First-principles data

| Compound | Space group | Case | Functional | Remark | Result | measured |
|---|---|---|---|---|---|---|
| layered CoLiO2 | - | Cl-for-O substitution, 1-in-14 replacement | HSEsol | - | calculated largest Eg near the Fermi energy 2.278 eV; calculated HOMO-LUMO energy gap ΔEHL 0.000 eV; M_tot per cell 1 μB; maximum local spin moment 0.381 μB | - |
| WO3 (tungsten oxide) | #129 | - | DFT-HSE06 | - | calculated largest Eg near the Fermi energy 1.735 eV; calculated HOMO-LUMO energy gap ΔEHL 1.735 eV | WO3 (P21/c): band gap 2.7 eV |
| sulvanite Cu3NbS4 | P-43m | Ir substituting for Nb, 1 in 4 | DFT-PBEsol | - | calculated largest Eg near the Fermi energy 0.453 eV; calculated HOMO-LUMO energy gap ΔEHL 0.453 eV | - |
| ordered Ga0.5Al1.5O3 | #146 | Sn-for-Al substitution (site 2 of 3), Sn doping level: 16.7% | PBE+D3(BJ) | - | calculated largest Eg near the Fermi energy 2.373 eV; calculated HOMO-LUMO energy gap ΔEHL 0.000 eV | Ga0.5Al1.5O3 (alloy, R-3c): band gap 7.88 eV (film, XPS energy-loss onset) |
| ordered Ge0.2Si0.8C | #8 | - | HSE06@PBE | - | calculated largest Eg near the Fermi energy 2.312 eV; calculated HOMO-LUMO energy gap ΔEHL 2.312 eV | - |
| Cd4STe2Se | Pmm2 | Ag substituting for Cd (next to 2 Se and 2 Te), 12.5% Ag | DFT-PBE | - | calculated largest Eg near the Fermi energy 0.312 eV; calculated HOMO-LUMO energy gap ΔEHL 0.000 eV | - |
| ordered Mg0.5Zn0.5O | #166 | Cl-for-O substitution, in-plane biaxial strain of -3%, (0001) orientation (pseudocubic {111}), 1-in-14 substitution | PBEsol+D3(BJ) | - | calculated largest Eg near the Fermi energy 2.504 eV; calculated HOMO-LUMO energy gap ΔEHL 0.000 eV | Mg0.5Zn0.5O (alloy): band gap 4.5 eV (film) |
| ordered W0.5Mo0.5SSe | #187 | Sb-for-W substitution, 1-in-4 replacement | DFT (LDA) | - | calculated largest Eg near the Fermi energy 0.235 eV; calculated HOMO-LUMO energy gap ΔEHL 0.000 eV | W0.5Mo0.5SSe (alloy, P63/mmc): optical gap 1.74 eV (nanostructure, UV-Vis absorbance) |
| ordered Ge1.5Si1.5N4 | #166 | neutral vacancy on the N sublattice (next to 3 Ge and 1 Si), cell size N_atoms = 28 | DFT-PBE | - | calculated largest Eg near the Fermi energy 1.089 eV; calculated HOMO-LUMO energy gap ΔEHL 0.000 eV | - |
| CdZn5Te6 (cadmium zinc telluride) | #1 | As-for-Te substitution (site 2 of 6), 1-in-12 replacement | PBE+D3 | - | calculated largest Eg near the Fermi energy 0.981 eV; calculated HOMO-LUMO energy gap ΔEHL 0.000 eV | - |
| Mg3ZnTe4 | P-43m | Al substituting for Mg, 1 in 12 | AM05 | - | calculated largest Eg near the Fermi energy 1.648 eV; calculated HOMO-LUMO energy gap ΔEHL 0.000 eV | - |
| ordered YSc0.5In0.5N2 | #139 | neutral vacancy on the In sublattice, cell size N_atoms = 32 | HSE03 | doubtful: the moment doesn't fit the electron count, so bands are partly filled on this k-mesh | calculated largest Eg near the Fermi energy 0.280 eV; calculated HOMO-LUMO energy gap ΔEHL 0.000 eV; M_tot per cell 1.251 μB; maximum local spin moment 0.229 μB | - |
| demicheleite-(Br) (BiSBr) | - | - | PBE+D3(BJ) | - | calculated largest Eg near the Fermi energy 1.913 eV; calculated HOMO-LUMO energy gap ΔEHL 1.913 eV | band gap 1.95 eV (experimental value quoted from Springer Materials) |
| ordered Ga0.75Al0.25N | #38 | neutral vacancy on the Al sublattice, cell size N_atoms = 32 | SCAN | doubtful | calculated largest Eg near the Fermi energy 0.519 eV | Ga0.75Al0.25N (alloy): optical gap 4.2 eV (film, nanostructure, 10 K, approximate absorption edge, waveguide layer in GaN quantum dot heterostructure, photoluminescence excitation) |
| ordered Si0.5Ge2.5N4 | #6 | neutral Ge self-interstitial, cell size N_atoms = 28 | DFT-HSE06 | - | calculated largest Eg near the Fermi energy 2.110 eV; calculated HOMO-LUMO energy gap ΔEHL 1.456 eV | - |
| KS (potassium sulfide) | #189 | Br-for-S substitution (site 2 of 2), Br doping level: 5.56% | DFT-r2SCAN | doubtful: the run may have ended in a false, metastable or unconverged electronic or spin state | calculated largest Eg near the Fermi energy 1.936 eV; calculated HOMO-LUMO energy gap ΔEHL 0.000 eV | - |
| AgMg2GaS4 (silver magnesium gallium sulfide) | #31 | Li-for-Ag substitution, 1-in-4 replacement | PBE0@PBE | - | calculated largest Eg near the Fermi energy 4.285 eV; calculated HOMO-LUMO energy gap ΔEHL 4.285 eV | - |
| SiO2 | #140 | Sb-for-Si substitution, 1-in-8 replacement | mBJ | - | calculated largest Eg near the Fermi energy 3.382 eV; calculated HOMO-LUMO energy gap ΔEHL 1.920 eV | undoped SiO2 (quartz, P3121): band gap 9.0 eV (approximate) |
| ZnCu2GeTe4 | #82 | biaxially strained by +0.8% in the (001) plane | DFT-HSE06 | doubtful | calculated largest Eg near the Fermi energy 0.314 eV; calculated HOMO-LUMO energy gap ΔEHL 0.314 eV | - |
| ordered In0.5Al0.25Ga0.25P0.5As0.5 | #42 | Fe-for-Al substitution, 1-in-4 replacement | HSEsol | - | calculated largest Eg near the Fermi energy 0.802 eV; calculated HOMO-LUMO energy gap ΔEHL 0.802 eV; M_tot per cell 5 μB; maximum local spin moment 3.692 μB | - |
| ordered GaTe0.25Se0.75 | #156 | Al-for-Ga substitution (site 2 of 4), 1-in-16 replacement | DFT (LDA) | - | calculated largest Eg near the Fermi energy 0.268 eV; calculated HOMO-LUMO energy gap ΔEHL 0.268 eV | - |
| GeSi5N8 | Pm | Se substituting for N (site 8 of 8), 1 in 16 | DFT-HSE06 | doubtful | calculated largest Eg near the Fermi energy 1.485 eV | - |
| HfGeSi2O8 | #25 | neutral Ge on the Si site (site 2 of 4), cell size N_atoms = 24 | HSE06@PBE | - | calculated largest Eg near the Fermi energy 4.628 eV; calculated HOMO-LUMO energy gap ΔEHL 4.628 eV | - |
| ZnSnO3 (zinc tin oxide) | #155 | Ag-for-Zn substitution, Ag doping level: 12.5% | PBE+D3(BJ) | doubtful | calculated largest Eg near the Fermi energy 0.456 eV | undoped ZnSnO3 (R-3): optical gap 3.7 eV (at an unstated temperature, by optical absorption) |
| ordered PbZr0.5Ti0.5O3 | #25 | N-for-O substitution (next to 2 Zr), N doping level: 16.7% | PBE+U | - | calculated largest Eg near the Fermi energy 1.316 eV; calculated HOMO-LUMO energy gap ΔEHL 0.000 eV | - |
| ordered Mg0.4Zn0.6O | #160 | - | PW91 | - | calculated largest Eg near the Fermi energy 1.239 eV; calculated HOMO-LUMO energy gap ΔEHL 1.239 eV | Mg0.4Zn0.6O (alloy, wurtzite, P63mc): optical gap 4.35 eV (film, 298 K, approximate, excitonic absorption edge, barrier layers, optical transmittance) |
| zinc-blende AlP | F-43m | - | DFT-PBE | - | calculated largest Eg near the Fermi energy 1.518 eV; calculated HOMO-LUMO energy gap ΔEHL 1.518 eV | band gap 2.45 eV (300 K) |
| Pb2K2Si2O7 | #147 | P-for-O substitution (2-fold site), 1-in-14 replacement | HSEsol | doubtful | calculated largest Eg near the Fermi energy 1.545 eV; M_tot per cell 0.333 μB; maximum local spin moment 0.122 μB | - |
| alpha-Li3N | - | neutral vacancy on the Li sublattice (2-fold site), biaxial ε∥ = +1% on (0001), 32 atoms/cell | DFT-HSE06 | - | calculated largest Eg near the Fermi energy 0.638 eV; calculated HOMO-LUMO energy gap ΔEHL 0.548 eV; M_tot per cell 1 μB; maximum local spin moment 0.385 μB | undoped Li3N (P6/mmm): band gap 2.2 eV (300 K) |
| WSeS | #156 | Ta-for-W substitution (next to 6 S), 1-in-12 replacement | GFN1-xTB (tight binding) | - | calculated largest Eg near the Fermi energy 1.167 eV; calculated HOMO-LUMO energy gap ΔEHL 0.000 eV | WSeS (R3m): optical gap 1.77 eV (film, 1 layer, 295 K, micro-photoluminescence peak) |
| ordered Sn0.5Ge0.5Se2 | #82 | - | mBJ | - | calculated largest Eg near the Fermi energy 1.933 eV; calculated HOMO-LUMO energy gap ΔEHL 1.933 eV | - |
| SnSi7C8 | Cm | N substituting for C (site 8 of 8), 12.5% N | GFN1-xTB (tight binding) | - | calculated largest Eg near the Fermi energy 1.704 eV; calculated HOMO-LUMO energy gap ΔEHL 0.000 eV | - |